Simulation summary

Crystal; Space group; Case; Method; Remark; Result; expt.
MgCu2In; -; (110) slab, ≈11 Å thick, Cu → Au substitution at the outermost Cu sites; HSE06; -; calculated bandgap energy 0.00 eV; -
L12 ytterbium trialuminide; -; (111)-oriented surface, t_film = 9.7 Å; GGA-PBEsol; -; work function Φ 3.71 eV; -
tungsten telluride; P-6m2; free-standing 2D crystal, 3 layers thick; r²SCAN+rVV10; doubtful; hole conductivity effective mass (directional harmonic mean) 0.395 m_e; -
Fr2KYBr6; Fm-3m; (110)-oriented surface, t_film = 8.2 Å; HSE06; -; γ_surf 0.11 J/m²; -
barium nitride hydride; P-3m1; (11-20)-oriented surface, t_film = 5.8 Å; SCAN; -; electron affinity (EA) 1.08 eV; -
PtIn6; P4/mmm; Fe substituting for Pt, 1 in 4; LDA; -; substitution energy 1.77 eV; -
zinc selenite; Pnma; -; r²SCAN; -; "unit-cell parameter a 5.929 angstrom; b 7.658 angstrom; unit cell dimension c 5.046 angstrom"; a = 5.921, b = 7.665, c = 5.038 Å (295 K, powder XRD, on the paper's own axes)
Ge2Bi2S2Te3; R3m; Se on the S site (next to 3 Bi), 1 out of 8; B3PW91; -; "calculated widest DOS gap near the Fermi level EF 1.242 eV; calculated highest occupied to lowest unoccupied eigenvalue gap 1.242 eV"; -
Rh2O3(II)-type aluminum oxide; -; vanadium on the Al site, 1 out of 16; r²SCAN; -; substitution energy 1.91 eV; -
ZrTi5; P-62m; -; r²SCAN; -; formation energy 0.03 eV atom⁻¹; -
YAgAl; P-6m2; (11-20) surface, 4.6 Å film; r²SCAN+D3(BJ)-ATM; doubtful: the cells may differ in a second way, such as a distortion that only some of them made, so their differences needn't come from the stated change; average DOS within approximately ±0.2 eV of the Fermi level 0.861 states/eV per atom; -
La2Pd6In; P-3m1; (10-11)-oriented surface, t_film = 11.6 Å; GGA-PBEsol; -; γ_surf 1.21 J/m²; -